First-principles data

When CrB-type nickel monoboride is calculated with HSE06 (remark: without LO-TO splitting), the ω<sub>max</sub>(Γ) is 797 cm⁻¹.
We ran Stillinger-Weber (force field) on Cd<sub>4</sub>Zn<sub>3</sub>Se<sub>7</sub> in No. 160 (remark: without LO-TO splitting) and found that its ω<sub>max</sub>(Γ) is 319 cm⁻¹.
When CdMgSTe in No. 25 is calculated with HSE06 (remark: without LO-TO splitting), the ω<sub>max</sub>(Γ) is 311 cm⁻¹.
We ran PBEsol on YNiLiSi2 in I-4m2 (remark: without LO-TO splitting) and found that its ω<sub>max</sub>(Γ) is 539 cm⁻¹.
When BaSrZnMoO<sub>6</sub> in No. 216 is calculated with LDA+U (remark: without LO-TO splitting), the ω<sub>max</sub>(Γ) is 836 cm⁻¹.
We ran r2SCAN on HfMnRuRh in No. 216 (remark: without LO-TO splitting) and found that its ω<sub>max</sub>(Γ) is 209 cm⁻¹.
We ran r2SCAN on Lu3YO in Pm-3m (at 0.5 GPa) (remark: without LO-TO splitting) and found that its ω<sub>max</sub>(Γ) is 248 cm⁻¹.
When PbSb2O6 in C2/m is calculated with r2SCAN (remark: without LO-TO splitting), the ω<sub>max</sub>(Γ) is 764 cm⁻¹.
When Cd3ZnSe4 in I-42m is calculated with r2SCAN (remark: without LO-TO splitting), the ω<sub>max</sub>(Γ) is 202 cm⁻¹.
We ran Stillinger-Weber (force field) on Cd<sub>4</sub>Zn<sub>3</sub>S<sub>5</sub>Te<sub>2</sub> in No. 160 ((0001) in-plane biaxial strain of +0.5%) (remark: without LO-TO splitting) and found that its ω<sub>max</sub>(Γ) is 428 cm⁻¹.
When Pb<sub>3</sub>HgS<sub>4</sub> in No. 123 is calculated with HSE06 (remark: without LO-TO splitting), the ω<sub>max</sub>(Γ) is 276 cm⁻¹.
When thallium bismuth disulfide in No. 160 is calculated with BEEF-vdW (remark: without LO-TO splitting), the ω<sub>max</sub>(Γ) is 236 cm⁻¹.
When TiSn<sub>3</sub>S<sub>6</sub>Se<sub>2</sub> in No. 166 is calculated with PBEsol (remark: without LO-TO splitting), the ω<sub>max</sub>(Γ) is 322 cm⁻¹.
When Lu<sub>2</sub>In<sub>3</sub>Ga<sub>3</sub>N<sub>8</sub> in No. 156 (at the lattice parameters of Sc<sub>2</sub>In<sub>3</sub>Ga<sub>3</sub>N<sub>8</sub>) is calculated with PET-MAD-S 1.6 (machine-learned potential) (remark: without LO-TO splitting), the ω<sub>max</sub>(Γ) is 718 cm⁻¹.
When Na₂HgSnSSe₃ in No. 8 is calculated with r2SCAN (remark: without LO-TO splitting), the ω<sub>max</sub>(Γ) is 326 cm⁻¹.
When BaIn<sub>2</sub>Ga<sub>2</sub> in No. 139 (under 2 GPa) is calculated with HSEsol+SOC (remark: without LO-TO splitting), the ω<sub>max</sub>(Γ) is 235 cm⁻¹.
When Zn<sub>2</sub>PBr in No. 122 is calculated with PET-OMat-S (machine-learned potential) (remark: without LO-TO splitting), the ω<sub>max</sub>(Γ) is 396 cm⁻¹.
We ran PBEsol on HfRhPtAu in Pmmm (remark: without LO-TO splitting) and found that its ω<sub>max</sub>(Γ) is 196 cm⁻¹.
We ran PET-OMAD-S (machine-learned potential) on CaSnC4N4S4 in C2 (remark: without LO-TO splitting) and found that its ω<sub>max</sub>(Γ) is 2029 cm⁻¹.
In experiments on unstrained AgCNS (C2/c), the highest zone-centre phonon is 2150 cm⁻¹ (powder, Raman). When AgCNS in Pnnm (+1.5% biaxial strain in the (001) plane, other dimensions held) is calculated with HSE06 (remark: without LO-TO splitting), the ω<sub>max</sub>(Γ) is 2257 cm⁻¹.
We ran r2SCAN on strontium tin oxide in No. 12 (remark: without LO-TO splitting) and found that its ω<sub>max</sub>(Γ) is 704 cm⁻¹.
When PdSnTe<sub>4</sub> in No. 12 is calculated with rev-vdW-DF2 (remark: without LO-TO splitting), the ω<sub>max</sub>(Γ) is 182 cm⁻¹.
When Y<sub>3</sub>ZnIn<sub>2</sub>Al<sub>3</sub> in No. 189 is calculated with SevenNet-l3i5 (machine-learned potential) (remark: without LO-TO splitting), the ω<sub>max</sub>(Γ) is 234 cm⁻¹.
When GaAlAsSb in No. 156 (under 6 GPa) is calculated with PBEsol (remark: without LO-TO splitting), the ω<sub>max</sub>(Γ) is 364 cm⁻¹.